Relaxed structures from a DFT study of Ir on Nb's site in LiNbO3 (R3c)

They can include metastable forms and reference structures, such as a clean host or a free molecule. Learned potentials proposed many of the starting structures, and made any amorphous part.

A periodic cell (IrLi16Nb15O48, charge -1, net moment 1 μB), relaxed in DD-RSH-CAM with forces of up to 0.18 eV/Å left:
80
Lattice="-5.1376 -8.8986 0 -10.2753 0 0 -5.1376 -2.9662 -9.2559" pbc="T T T"
Nb -17.959 -10.369 -8.56
Nb -12.852 -10.367 -8.553
Nb -15.416 -5.941 -8.551
Nb -10.271 -5.93 -8.528
O -14.467 -10.612 -7.667
O -12.234 -8.864 -7.667
O -17.349 -8.849 -7.67
O -14.407 -7.226 -7.665
O -9.279 -7.23 -7.654
O -11.899 -6.157 -7.657
O -6.767 -6.165 -7.679
O -11.819 -2.768 -7.683
O -9.279 -10.603 -7.626
O -14.84 -4.428 -7.604
O -9.649 -4.422 -7.649
O -6.691 -2.746 -7.618
Li -15.413 -8.902 -6.971
Li -10.276 -8.943 -6.935
Li -12.864 -4.411 -6.938
Li -7.659 -4.445 -6.934
Ir -5.134 -2.95 -6.375
Nb -12.85 -7.41 -6.222
Nb -7.705 -7.422 -6.228
Nb -10.276 -2.962 -6.223
O -16.036 -10.339 -5.355
O -13.855 -8.715 -5.353
O -11.234 -7.646 -5.351
O -8.321 -5.907 -5.359
O -11.297 -4.25 -5.364
O -10.873 -10.346 -5.312
O -8.697 -8.71 -5.347
O -16.357 -7.637 -5.342
O -13.475 -5.914 -5.342
O -6.185 -4.241 -5.253
O -13.805 -3.218 -5.319
O -8.679 -3.177 -5.326
Li -18.016 -10.399 -4.702
Li -5.134 -5.886 -4.674
Li -7.674 -1.515 -4.677
Li -10.269 -5.927 -4.615
Nb -10.305 -8.974 -3.954
Nb -7.597 -4.446 -3.968
Nb -15.412 -8.896 -3.911
Nb -12.895 -4.392 -3.949
O -9.688 -7.416 -3.052
O -11.853 -5.709 -3.054
O -9.317 -4.715 -3.052
O -11.919 -9.137 -3.024
O -6.759 -9.123 -3.029
O -14.791 -7.392 -3.022
O -6.693 -5.769 -3
O -4.197 -4.69 -3.006
O -12.227 -2.918 -3.024
O -7.117 -2.933 -2.983
O -9.285 -1.293 -3.022
O -4.127 -1.3 -3.015
Li -12.81 -7.384 -2.356
Li -7.748 -7.419 -2.366
Li -10.244 -3.015 -2.383
Li -5.144 -2.97 -2.344
Nb -10.26 -5.911 -1.682
Nb -5.15 -5.934 -1.594
Nb -7.702 -1.475 -1.6
Nb -2.566 -1.487 -1.6
O -11.297 -7.201 -0.752
O -13.467 -8.861 -0.709
O -8.312 -8.871 -0.706
O -6.135 -7.239 -0.702
O -13.804 -6.16 -0.7
O -8.658 -6.183 -0.722
O -10.869 -4.407 -0.73
O -5.756 -4.417 -0.711
O -8.723 -2.753 -0.692
O -3.578 -2.774 -0.716
O -11.228 -1.696 -0.698
O -6.09 -1.709 -0.705
Li -15.403 -8.887 -0.047
Li -10.285 -8.864 -0.042
Li -12.819 -4.454 -0.032
Li -7.719 -4.452 -0.039

A periodic cell (IrLi16Nb15O48, charge -2), relaxed in DD-RSH-CAM with forces of up to 0.20 eV/Å left:
80
Lattice="-5.1376 -8.8986 0 -10.2753 0 0 -5.1376 -2.9662 -9.2559" pbc="T T T"
Nb -17.963 -10.375 -8.563
Nb -12.862 -10.366 -8.559
Nb -15.405 -5.954 -8.559
Nb -10.274 -5.931 -8.523
O -14.493 -10.602 -7.672
O -12.231 -8.852 -7.674
O -17.349 -8.85 -7.667
O -14.403 -7.253 -7.666
O -6.772 -6.172 -7.68
O -11.9 -6.145 -7.655
O -9.642 -4.424 -7.651
O -11.822 -2.778 -7.676
O -9.27 -10.615 -7.645
O -9.288 -7.234 -7.649
O -14.836 -4.473 -7.626
O -6.732 -2.722 -7.639
Li -15.414 -8.906 -6.983
Li -10.291 -8.975 -6.923
Li -12.889 -4.401 -6.922
Li -7.634 -4.439 -6.939
Ir -5.138 -2.964 -6.405
Nb -12.853 -7.415 -6.226
Nb -7.699 -7.422 -6.233
Nb -10.273 -2.959 -6.227
O -8.323 -5.907 -5.36
O -11.269 -4.26 -5.36
O -16.041 -10.342 -5.348
O -10.859 -10.293 -5.269
O -13.85 -8.724 -5.347
O -8.683 -8.703 -5.342
O -16.351 -7.633 -5.341
O -11.235 -7.627 -5.35
O -13.477 -5.927 -5.342
O -6.199 -4.24 -5.252
O -13.763 -3.242 -5.263
O -8.673 -3.164 -5.336
Li -5.126 -5.874 -4.67
Li -7.659 -1.515 -4.686
Li -2.617 -1.502 -4.678
Li -10.275 -5.934 -4.601
Nb -10.327 -8.999 -3.978
Nb -7.591 -4.449 -3.98
Nb -12.903 -4.347 -3.977
Nb -15.412 -8.897 -3.909
O -9.683 -7.393 -3.057
O -11.838 -5.714 -3.054
O -9.312 -4.693 -3.058
O -11.93 -9.125 -3.002
O -6.757 -9.111 -3.026
O -14.784 -7.397 -3.021
O -6.689 -5.77 -3
O -4.192 -4.697 -2.999
O -12.209 -2.908 -3
O -7.11 -2.926 -2.987
O -9.293 -1.296 -3.018
O -4.121 -1.289 -2.996
Li -12.8 -7.365 -2.362
Li -7.771 -7.407 -2.359
Li -10.25 -3.026 -2.365
Li -5.138 -2.969 -2.359
Nb -10.276 -5.927 -1.722
Nb -5.146 -5.929 -1.598
Nb -7.699 -1.478 -1.604
Nb -2.568 -1.486 -1.595
O -13.472 -8.873 -0.704
O -8.325 -8.867 -0.708
O -11.302 -7.21 -0.75
O -6.132 -7.233 -0.708
O -13.8 -6.157 -0.7
O -8.661 -6.18 -0.74
O -10.872 -4.409 -0.742
O -5.757 -4.415 -0.709
O -8.719 -2.766 -0.701
O -3.577 -2.776 -0.709
O -11.231 -1.688 -0.698
O -6.089 -1.709 -0.702
Li -10.29 -8.853 -0.041
Li -5.139 -8.894 -0.009
Li -12.8 -4.455 -0.038
Li -7.729 -4.476 -0.043

A periodic cell (IrLi16Nb15O48, charge -3, net moment 1 μB), relaxed in DD-RSH-CAM with forces of up to 0.15 eV/Å left:
80
Lattice="-5.1376 -8.8986 0 -10.2753 0 0 -5.1376 -2.9662 -9.2559" pbc="T T T"
Nb -17.962 -10.368 -8.562
Nb -12.852 -10.405 -8.607
Nb -10.256 -5.975 -8.582
Nb -15.408 -5.949 -8.56
O -14.501 -10.591 -7.654
O -17.341 -8.853 -7.659
O -14.42 -7.247 -7.662
O -6.775 -6.169 -7.681
O -11.84 -2.777 -7.672
O -9.276 -10.607 -7.646
O -12.272 -8.865 -7.63
O -9.276 -7.251 -7.647
O -11.907 -6.141 -7.636
O -14.828 -4.473 -7.623
O -9.683 -4.433 -7.606
O -6.732 -2.741 -7.643
Li -15.397 -8.912 -6.98
Li -7.659 -4.447 -6.959
Li -10.314 -8.983 -6.941
Li -12.871 -4.409 -6.933
Ir -5.142 -2.964 -6.406
Nb -12.808 -7.405 -6.276
Nb -10.228 -2.97 -6.277
Nb -7.709 -7.422 -6.231
O -8.33 -5.908 -5.359
O -16.039 -10.338 -5.336
O -10.867 -10.29 -5.269
O -13.858 -8.672 -5.304
O -8.677 -8.713 -5.336
O -16.362 -7.622 -5.341
O -11.217 -7.624 -5.347
O -13.475 -5.915 -5.329
O -11.27 -4.207 -5.309
O -13.773 -3.233 -5.262
O -8.65 -3.162 -5.335
O -6.192 -4.253 -5.249
Li -12.8 -10.392 -4.706
Li -15.392 -5.895 -4.68
Li -12.871 -1.518 -4.692
Li -10.277 -5.914 -4.604
Nb -10.329 -8.996 -3.975
Nb -15.395 -8.936 -3.963
Nb -12.897 -4.384 -4.03
Nb -7.589 -4.442 -3.977
O -9.676 -7.395 -3.053
O -9.314 -4.689 -3.06
O -11.934 -9.12 -3.001
O -6.761 -9.11 -3.011
O -14.826 -7.411 -2.979
O -6.705 -5.768 -2.998
O -11.833 -5.731 -3.048
O -4.201 -4.686 -2.976
O -12.25 -2.927 -2.958
O -7.097 -2.927 -2.982
O -9.284 -1.313 -3.019
O -4.137 -1.285 -2.992
Li -12.817 -7.375 -2.377
Li -7.757 -7.416 -2.36
Li -10.271 -3.037 -2.385
Li -5.119 -2.975 -2.349
Nb -10.284 -5.93 -1.72
Nb -5.104 -5.934 -1.651
Nb -2.522 -1.48 -1.651
Nb -7.709 -1.479 -1.603
O -13.482 -8.875 -0.702
O -8.329 -8.853 -0.696
O -11.296 -7.219 -0.743
O -6.145 -7.182 -0.657
O -13.781 -6.16 -0.699
O -8.673 -6.165 -0.739
O -10.88 -4.41 -0.742
O -5.756 -4.408 -0.689
O -8.713 -2.776 -0.696
O -3.589 -2.718 -0.66
O -11.211 -1.686 -0.696
O -6.103 -1.696 -0.7
Li -12.805 -4.432 -0.054
Li -10.275 -8.873 -0.046
Li -5.147 -8.87 -0.019
Li -7.708 -4.494 -0.044

A periodic cell (IrLi16Nb15O48, charge +4), relaxed in HSE06 with forces of up to 0.14 eV/Å left:
80
Lattice="-5.1376 -8.8986 0 -10.2753 0 0 -5.1376 -2.9662 -9.2559" pbc="T T T"
Li -7.81 -7.43 -9.233
Li -12.818 -7.302 -9.231
Li -10.174 -3.054 -9.249
Nb -17.843 -10.376 -8.628
Nb -12.881 -10.3 -8.591
Nb -15.444 -5.966 -8.555
Nb -10.277 -5.929 -8.562
O -14.442 -10.648 -7.655
O -9.232 -7.197 -7.658
O -11.897 -6.21 -7.661
O -9.702 -4.395 -7.66
O -17.402 -8.875 -7.649
O -12.179 -8.918 -7.587
O -14.396 -7.197 -7.648
O -6.741 -6.105 -7.594
O -14.815 -4.338 -7.571
O -11.917 -2.788 -7.578
O -9.382 -10.706 -7.534
O -6.623 -2.789 -7.532
Li -10.258 -8.722 -6.969
Li -12.738 -4.544 -6.99
Li -7.845 -4.496 -6.979
Li -15.405 -8.894 -6.853
Ir -5.137 -2.946 -6.398
Nb -12.852 -7.411 -6.204
Nb -7.706 -7.416 -6.205
Nb -10.281 -2.963 -6.207
O -5.983 -4.195 -5.469
O -10.904 -10.508 -5.426
O -8.78 -8.727 -5.368
O -13.449 -5.846 -5.352
O -8.618 -3.236 -5.353
O -13.939 -3.111 -5.416
O -16.02 -10.34 -5.347
O -13.863 -8.706 -5.347
O -16.363 -7.654 -5.341
O -11.205 -7.662 -5.313
O -8.307 -5.865 -5.321
O -11.321 -4.266 -5.319
Li -10.279 -5.929 -4.867
Li -7.666 -10.268 -4.558
Li -15.335 -6.017 -4.553
Li -7.819 -1.504 -4.549
Nb -15.411 -8.898 -3.901
Nb -10.235 -8.792 -3.847
Nb -12.78 -4.525 -3.85
Nb -7.805 -4.466 -3.849
O -11.884 -9.125 -3.057
O -4.214 -4.674 -3.082
O -7.064 -2.925 -3.099
O -4.128 -1.318 -3.091
O -6.771 -9.143 -3.034
O -14.802 -7.367 -3.026
O -6.718 -5.738 -3.045
O -12.225 -2.945 -3.048
O -9.251 -1.298 -3.029
O -9.592 -7.35 -2.931
O -11.852 -5.806 -2.921
O -9.389 -4.627 -2.93
Li -12.919 -7.487 -2.373
Li -5.136 -2.966 -2.387
Li -7.614 -7.462 -2.347
Li -10.288 -2.857 -2.334
Nb -5.148 -5.909 -1.594
Nb -7.684 -1.485 -1.597
Nb -2.586 -1.504 -1.601
Nb -10.266 -5.893 -1.549
O -8.296 -8.872 -0.69
O -13.459 -8.843 -0.723
O -6.152 -7.243 -0.701
O -13.816 -6.178 -0.665
O -5.781 -4.406 -0.724
O -8.716 -2.755 -0.693
O -3.583 -2.805 -0.73
O -11.212 -1.717 -0.704
O -6.062 -1.699 -0.722
O -11.225 -7.27 -0.63
O -8.642 -6.1 -0.62
O -10.938 -4.43 -0.624
Li -15.402 -8.909 -0.37

A periodic cell (IrLi16Nb15O48, charge +3, net moment 3 μB), relaxed in HSE06 with forces of up to 0.21 eV/Å left:
80
Lattice="-5.1376 -8.8986 0 -10.2753 0 0 -5.1376 -2.9662 -9.2559" pbc="T T T"
Li -7.775 -7.42 -9.247
Li -10.228 -3.018 -9.247
Nb -17.948 -10.378 -8.561
Nb -12.884 -10.283 -8.616
Nb -15.425 -5.975 -8.565
Nb -10.271 -5.924 -8.564
O -17.379 -8.862 -7.654
O -14.391 -7.235 -7.667
O -9.225 -7.199 -7.669
O -11.893 -6.202 -7.668
O -14.729 -4.387 -7.664
O -9.692 -4.396 -7.661
O -14.427 -10.644 -7.649
O -9.395 -10.618 -7.601
O -12.172 -8.904 -7.621
O -6.728 -6.103 -7.614
O -11.889 -2.774 -7.615
O -6.609 -2.811 -7.587
Li -10.225 -8.766 -7.061
Li -12.763 -4.533 -7.025
Li -7.824 -4.487 -6.975
Li -15.416 -8.895 -6.898
Ir -5.119 -3.02 -6.479
Nb -12.852 -7.427 -6.22
Nb -7.7 -7.415 -6.213
Nb -10.284 -2.961 -6.214
O -13.921 -3.103 -5.458
O -16.038 -10.34 -5.353
O -13.864 -8.721 -5.358
O -6.035 -4.164 -5.419
O -11.005 -10.476 -5.323
O -8.75 -8.705 -5.349
O -11.205 -7.696 -5.332
O -16.352 -7.638 -5.341
O -13.445 -5.882 -5.349
O -8.295 -5.854 -5.339
O -11.33 -4.271 -5.345
O -8.643 -3.228 -5.345
Li -10.271 -5.94 -4.79
Li -7.707 -10.306 -4.594
Li -7.812 -1.5 -4.594
Li -15.335 -6.004 -4.549
Nb -15.417 -8.9 -3.907
Nb -10.24 -8.816 -3.856
Nb -12.79 -4.514 -3.881
Nb -7.8 -4.457 -3.853
O -4.213 -4.678 -3.097
O -12.239 -2.942 -3.072
O -7.071 -2.923 -3.077
O -4.135 -1.304 -3.064
O -11.885 -9.114 -3.04
O -6.773 -9.129 -3.029
O -14.798 -7.374 -3.029
O -9.605 -7.342 -2.957
O -11.848 -5.796 -2.957
O -6.717 -5.743 -3.047
O -9.384 -4.639 -2.959
O -9.26 -1.3 -3.037
Li -7.641 -7.437 -2.367
Li -5.13 -2.969 -2.378
Li -12.909 -7.478 -2.323
Li -10.287 -2.892 -2.326
Nb -10.306 -5.932 -1.555
Nb -5.144 -5.914 -1.606
Nb -7.687 -1.482 -1.606
Nb -2.58 -1.491 -1.599
O -8.308 -8.872 -0.689
O -13.456 -8.84 -0.735
O -6.143 -7.248 -0.711
O -13.805 -6.159 -0.694
O -10.931 -4.427 -0.663
O -5.775 -4.407 -0.733
O -8.713 -2.769 -0.716
O -3.58 -2.803 -0.735
O -11.21 -1.726 -0.734
O -6.068 -1.699 -0.717
O -11.261 -7.25 -0.647
O -8.641 -6.118 -0.644
Li -15.39 -8.916 -0.311
Li -7.682 -4.348 -0.001

A periodic cell (IrLi16Nb15O48, charge +3, net moment 1 μB), relaxed in HSE06 with forces of up to 0.21 eV/Å left:
80
Lattice="-5.1376 -8.8986 0 -10.2753 0 0 -5.1376 -2.9662 -9.2559" pbc="T T T"
Li -10.229 -3.019 -9.25
Li -7.775 -7.421 -9.247
Nb -17.953 -10.384 -8.556
Nb -12.883 -10.289 -8.612
Nb -15.426 -5.957 -8.556
Nb -10.272 -5.925 -8.566
O -14.435 -10.641 -7.654
O -17.383 -8.867 -7.653
O -14.393 -7.225 -7.665
O -9.228 -7.2 -7.668
O -11.896 -6.198 -7.671
O -9.689 -4.396 -7.665
O -9.394 -10.63 -7.57
O -12.171 -8.908 -7.617
O -6.732 -6.106 -7.617
O -14.762 -4.367 -7.62
O -11.891 -2.778 -7.612
O -6.615 -2.794 -7.587
Li -10.224 -8.767 -7.052
Li -12.778 -4.528 -7.022
Li -7.822 -4.49 -6.981
Li -15.413 -8.892 -6.898
Ir -5.158 -2.99 -6.424
Nb -12.849 -7.421 -6.22
Nb -7.698 -7.415 -6.213
Nb -10.281 -2.963 -6.218
O -6.017 -4.209 -5.45
O -10.982 -10.489 -5.353
O -16.032 -10.343 -5.355
O -13.857 -8.721 -5.359
O -8.743 -8.705 -5.351
O -13.448 -5.874 -5.352
O -8.634 -3.231 -5.352
O -13.938 -3.1 -5.441
O -11.202 -7.68 -5.335
O -16.349 -7.643 -5.343
O -8.298 -5.855 -5.34
O -11.332 -4.267 -5.344
Li -10.27 -5.932 -4.788
Li -7.697 -10.306 -4.595
Li -7.793 -1.503 -4.609
Li -15.332 -6.017 -4.55
Nb -15.412 -8.903 -3.909
Nb -10.244 -8.816 -3.872
Nb -12.789 -4.517 -3.878
Nb -7.798 -4.462 -3.856
O -6.714 -5.745 -3.052
O -4.215 -4.679 -3.1
O -12.238 -2.943 -3.071
O -7.06 -2.922 -3.092
O -4.135 -1.309 -3.08
O -11.884 -9.112 -3.045
O -6.771 -9.134 -3.037
O -14.794 -7.376 -3.031
O -9.61 -7.345 -2.962
O -11.847 -5.794 -2.95
O -9.379 -4.635 -2.958
O -9.253 -1.305 -3.043
Li -7.643 -7.441 -2.374
Li -5.127 -2.97 -2.382
Li -12.907 -7.479 -2.322
Li -10.285 -2.89 -2.323
Nb -5.146 -5.916 -1.605
Nb -7.686 -1.48 -1.609
Nb -2.581 -1.492 -1.605
Nb -10.304 -5.93 -1.549
O -8.308 -8.873 -0.694
O -13.46 -8.843 -0.733
O -6.146 -7.246 -0.717
O -13.808 -6.163 -0.689
O -10.926 -4.421 -0.655
O -5.776 -4.408 -0.733
O -8.711 -2.761 -0.711
O -3.58 -2.804 -0.739
O -11.211 -1.722 -0.733
O -6.066 -1.699 -0.722
O -11.264 -7.249 -0.642
O -8.64 -6.117 -0.645
Li -15.397 -8.914 -0.296
Li -7.683 -4.348 0

A periodic cell (IrLi16Nb15O48, charge +4), relaxed in DD-RSH-CAM with forces of up to 0.18 eV/Å left:
80
Lattice="-5.1376 -8.8986 0 -10.2753 0 0 -5.1376 -2.9662 -9.2559" pbc="T T T"
Li -7.795 -7.398 -9.218
Li -12.828 -7.265 -9.238
Nb -17.743 -10.36 -8.701
Nb -12.969 -10.208 -8.667
Nb -10.287 -5.939 -8.566
Nb -15.413 -5.894 -8.499
O -14.44 -10.656 -7.659
O -17.403 -8.869 -7.657
O -11.889 -6.226 -7.665
O -9.751 -4.398 -7.665
O -12.218 -8.911 -7.611
O -14.384 -7.177 -7.645
O -9.217 -7.163 -7.65
O -6.722 -6.11 -7.593
O -14.766 -4.343 -7.596
O -11.924 -2.757 -7.592
O -9.408 -10.486 -7.498
O -6.654 -2.842 -7.5
Li -12.751 -4.551 -7.074
Li -10.283 -8.646 -6.974
Li -7.972 -4.628 -6.976
Li -15.403 -8.875 -6.859
Ir -5.206 -2.952 -6.416
Nb -12.856 -7.428 -6.206
Nb -7.69 -7.446 -6.216
Nb -10.29 -2.966 -6.205
O -8.765 -8.699 -5.353
O -8.655 -3.273 -5.362
O -10.959 -10.502 -5.337
O -16.004 -10.345 -5.338
O -13.876 -8.699 -5.341
O -16.36 -7.674 -5.335
O -11.207 -7.708 -5.337
O -13.403 -5.89 -5.318
O -8.262 -5.871 -5.336
O -5.953 -4.327 -5.271
O -11.356 -4.241 -5.33
O -13.902 -3.044 -5.321
Li -10.278 -5.952 -4.914
Li -7.675 -10.284 -4.56
Li -7.844 -1.503 -4.57
Li -15.296 -6.028 -4.545
Nb -15.417 -8.903 -3.912
Nb -12.798 -4.52 -3.852
Nb -7.777 -4.486 -3.853
Nb -10.231 -8.808 -3.836
O -4.191 -4.698 -3.062
O -7.086 -2.943 -3.099
O -6.751 -9.168 -3.023
O -11.874 -9.128 -3.035
O -14.838 -7.377 -3.012
O -9.608 -7.352 -2.96
O -6.739 -5.736 -2.981
O -12.247 -2.967 -3.027
O -9.239 -1.273 -3.023
O -4.108 -1.283 -3.047
O -11.847 -5.803 -2.915
O -9.388 -4.633 -2.948
Li -12.93 -7.506 -2.436
Li -7.641 -7.483 -2.397
Li -5.126 -2.966 -2.352
Li -10.287 -2.83 -2.313
Nb -5.142 -5.94 -1.564
Nb -10.307 -5.811 -1.625
Nb -7.679 -1.482 -1.608
Nb -2.583 -1.504 -1.589
O -8.262 -8.863 -0.684
O -13.426 -8.837 -0.721
O -13.802 -6.195 -0.671
O -8.647 -6.086 -0.654
O -5.753 -4.429 -0.707
O -3.587 -2.782 -0.713
O -8.72 -2.725 -0.699
O -11.213 -1.744 -0.72
O -6.07 -1.735 -0.733
O -11.173 -7.257 -0.646
O -6.12 -7.258 -0.638
O -10.91 -4.43 -0.635
Li -15.382 -8.971 -0.524
Li -5.002 -0.123 -0.018

A periodic cell (IrLi16Nb15O48, charge +4, net moment 2 μB), relaxed in DD-RSH-CAM with forces of up to 0.14 eV/Å left:
80
Lattice="-5.1376 -8.8986 0 -10.2753 0 0 -5.1376 -2.9662 -9.2559" pbc="T T T"
Li -7.789 -7.398 -9.208
Li -12.837 -7.263 -9.23
Nb -17.755 -10.371 -8.705
Nb -12.961 -10.198 -8.676
Nb -10.289 -5.945 -8.563
Nb -15.421 -5.891 -8.491
O -14.423 -10.66 -7.662
O -17.422 -8.882 -7.653
O -11.893 -6.221 -7.661
O -9.75 -4.401 -7.663
O -12.222 -8.89 -7.623
O -14.395 -7.173 -7.636
O -9.231 -7.171 -7.64
O -6.737 -6.123 -7.598
O -14.772 -4.355 -7.553
O -11.917 -2.761 -7.593
O -6.606 -2.799 -7.594
O -9.415 -10.52 -7.503
Li -12.746 -4.547 -7.072
Li -10.298 -8.68 -6.985
Li -7.986 -4.668 -6.966
Li -15.404 -8.879 -6.865
Ir -5.16 -2.943 -6.387
Nb -7.698 -7.455 -6.212
Nb -12.853 -7.427 -6.203
Nb -10.284 -2.972 -6.207
O -10.927 -10.526 -5.373
O -8.636 -3.273 -5.373
O -15.997 -10.351 -5.339
O -13.868 -8.704 -5.338
O -8.765 -8.704 -5.338
O -16.364 -7.685 -5.341
O -11.207 -7.705 -5.333
O -13.401 -5.888 -5.315
O -8.265 -5.88 -5.327
O -5.941 -4.314 -5.272
O -11.34 -4.245 -5.319
O -13.855 -3.064 -5.282
Li -10.274 -5.956 -4.92
Li -7.666 -10.286 -4.551
Li -15.296 -6.028 -4.568
Li -7.837 -1.508 -4.566
Nb -15.415 -8.904 -3.913
Nb -7.783 -4.477 -3.852
Nb -10.233 -8.797 -3.831
Nb -12.794 -4.521 -3.844
O -4.198 -4.696 -3.064
O -7.107 -2.939 -3.072
O -4.113 -1.285 -3.053
O -6.749 -9.163 -3.021
O -11.875 -9.131 -3.039
O -14.835 -7.375 -3.018
O -6.739 -5.727 -2.992
O -9.394 -4.633 -2.952
O -12.247 -2.969 -3.016
O -9.25 -1.271 -3.011
O -9.606 -7.352 -2.947
O -11.848 -5.809 -2.91
Li -12.929 -7.503 -2.441
Li -7.646 -7.47 -2.416
Li -5.133 -2.962 -2.349
Li -10.288 -2.832 -2.293
Nb -5.138 -5.927 -1.577
Nb -10.308 -5.809 -1.619
Nb -7.683 -1.486 -1.602
Nb -2.588 -1.501 -1.584
O -8.272 -8.861 -0.689
O -13.437 -8.834 -0.723
O -6.134 -7.242 -0.664
O -13.809 -6.194 -0.673
O -8.649 -6.072 -0.665
O -5.752 -4.417 -0.712
O -3.591 -2.778 -0.707
O -8.725 -2.722 -0.686
O -11.216 -1.737 -0.717
O -6.077 -1.727 -0.722
Li -15.397 -8.941 -0.598
O -11.18 -7.254 -0.641
O -10.906 -4.425 -0.627
Li -5.005 -0.117 -0.003

A periodic cell (IrLi16Nb15O48, charge +3, net moment 1 μB), relaxed in DD-RSH-CAM with forces of up to 0.18 eV/Å left:
80
Lattice="-5.1376 -8.8986 0 -10.2753 0 0 -5.1376 -2.9662 -9.2559" pbc="T T T"
Li -7.766 -7.415 -9.245
Nb -17.958 -10.373 -8.552
Nb -12.897 -10.305 -8.604
Nb -15.416 -5.957 -8.551
Nb -10.27 -5.934 -8.575
O -14.438 -10.656 -7.656
O -9.383 -10.591 -7.653
O -17.39 -8.856 -7.651
O -9.215 -7.177 -7.672
O -11.884 -6.243 -7.678
O -9.734 -4.402 -7.664
O -12.195 -8.944 -7.595
O -14.389 -7.198 -7.649
O -6.72 -6.102 -7.609
O -14.764 -4.355 -7.643
O -11.91 -2.766 -7.603
O -6.637 -2.825 -7.603
Li -12.738 -4.574 -7.054
Li -10.206 -8.769 -7.049
Li -7.89 -4.509 -7.009
Li -15.415 -8.888 -6.897
Ir -5.156 -2.96 -6.515
Nb -12.838 -7.428 -6.213
Nb -7.69 -7.415 -6.222
Nb -10.296 -2.956 -6.216
O -10.991 -10.528 -5.414
O -16.015 -10.337 -5.35
O -8.762 -8.676 -5.354
O -5.983 -4.278 -5.375
O -13.929 -3.043 -5.425
O -13.868 -8.696 -5.347
O -16.365 -7.656 -5.337
O -11.206 -7.703 -5.326
O -13.402 -5.88 -5.349
O -8.275 -5.855 -5.344
O -11.358 -4.241 -5.337
O -8.677 -3.25 -5.344
Li -10.261 -5.924 -4.78
Li -7.666 -10.244 -4.569
Li -15.328 -6.015 -4.588
Li -7.829 -1.51 -4.572
Nb -15.407 -8.896 -3.909
Nb -10.231 -8.802 -3.851
Nb -12.78 -4.53 -3.854
Nb -7.803 -4.467 -3.855
O -11.868 -9.137 -3.054
O -4.198 -4.682 -3.098
O -7.093 -2.93 -3.089
O -4.123 -1.299 -3.094
O -6.763 -9.152 -3.046
O -14.811 -7.372 -3.034
O -6.722 -5.724 -3.034
O -9.382 -4.663 -2.959
O -12.245 -2.96 -3.045
O -9.253 -1.286 -3.038
O -9.611 -7.356 -2.941
O -11.837 -5.795 -2.938
Li -7.626 -7.45 -2.367
Li -5.134 -2.965 -2.372
Li -12.903 -7.478 -2.332
Li -10.279 -2.894 -2.333
Nb -5.145 -5.917 -1.605
Nb -7.686 -1.477 -1.608
Nb -2.571 -1.498 -1.602
Nb -10.301 -5.924 -1.528
O -13.43 -8.841 -0.752
O -8.292 -8.878 -0.696
O -6.165 -7.219 -0.731
O -13.816 -6.167 -0.701
O -5.752 -4.404 -0.734
O -3.588 -2.778 -0.731
O -8.718 -2.744 -0.702
O -11.221 -1.729 -0.729
O -6.081 -1.714 -0.721
O -11.263 -7.233 -0.64
O -8.654 -6.125 -0.622
O -10.905 -4.42 -0.639
Li -15.395 -8.892 -0.303
Li -7.677 -4.352 -0.011
Li -5.096 -0.059 -0.001

A periodic cell (IrLi16Nb15O48, charge +3, net moment 3 μB), relaxed in DD-RSH-CAM with forces of up to 0.22 eV/Å left:
80
Lattice="-5.1376 -8.8986 0 -10.2753 0 0 -5.1376 -2.9662 -9.2559" pbc="T T T"
Li -7.77 -7.419 -9.24
Nb -17.95 -10.375 -8.553
Nb -12.928 -10.256 -8.648
Nb -10.268 -5.928 -8.571
Nb -15.41 -5.949 -8.546
O -14.437 -10.655 -7.665
O -9.391 -10.601 -7.66
O -14.38 -7.202 -7.658
O -9.21 -7.175 -7.669
O -11.876 -6.235 -7.668
O -14.727 -4.368 -7.668
O -9.723 -4.4 -7.665
O -17.396 -8.858 -7.647
O -12.199 -8.93 -7.619
O -6.704 -6.103 -7.6
O -11.903 -2.769 -7.611
O -6.663 -2.832 -7.564
Li -10.21 -8.754 -7.077
Li -12.738 -4.576 -7.066
Li -7.878 -4.516 -6.975
Li -15.416 -8.886 -6.893
Ir -5.178 -2.97 -6.545
Nb -12.842 -7.433 -6.213
Nb -7.693 -7.417 -6.215
Nb -10.292 -2.955 -6.219
O -10.964 -10.491 -5.358
O -16.019 -10.337 -5.356
O -13.872 -8.705 -5.355
O -6.007 -4.169 -5.392
O -13.889 -3.044 -5.383
O -8.756 -8.68 -5.347
O -16.366 -7.657 -5.336
O -11.208 -7.714 -5.334
O -13.415 -5.891 -5.343
O -8.282 -5.858 -5.34
O -11.36 -4.242 -5.348
O -8.682 -3.251 -5.338
Li -10.274 -5.936 -4.808
Li -7.682 -10.273 -4.574
Li -7.827 -1.509 -4.579
Li -15.323 -5.996 -4.542
Nb -15.409 -8.901 -3.911
Nb -12.789 -4.515 -3.866
Nb -10.228 -8.818 -3.848
Nb -7.818 -4.477 -3.848
O -11.863 -9.145 -3.051
O -4.192 -4.692 -3.085
O -7.102 -2.937 -3.093
O -4.111 -1.297 -3.066
O -6.761 -9.163 -3.046
O -14.817 -7.383 -3.021
O -11.835 -5.793 -2.953
O -6.719 -5.729 -3.04
O -9.389 -4.655 -2.954
O -12.241 -2.965 -3.033
O -9.248 -1.281 -3.036
O -9.624 -7.356 -2.948
Li -7.625 -7.454 -2.374
Li -5.134 -2.976 -2.368
Li -12.904 -7.485 -2.327
Li -10.284 -2.882 -2.313
Nb -10.336 -5.917 -1.553
Nb -5.143 -5.922 -1.601
Nb -7.683 -1.485 -1.613
Nb -2.573 -1.495 -1.598
O -13.419 -8.845 -0.754
O -8.286 -8.871 -0.696
O -6.162 -7.234 -0.725
O -13.816 -6.175 -0.698
O -8.656 -6.119 -0.652
O -5.752 -4.416 -0.725
O -8.716 -2.752 -0.718
O -3.58 -2.779 -0.723
O -11.214 -1.724 -0.722
O -6.075 -1.728 -0.724
O -11.271 -7.229 -0.641
O -10.911 -4.427 -0.645
Li -15.373 -8.904 -0.323
Li -7.676 -4.338 -0.006
Li -5.093 -0.065 -0.002
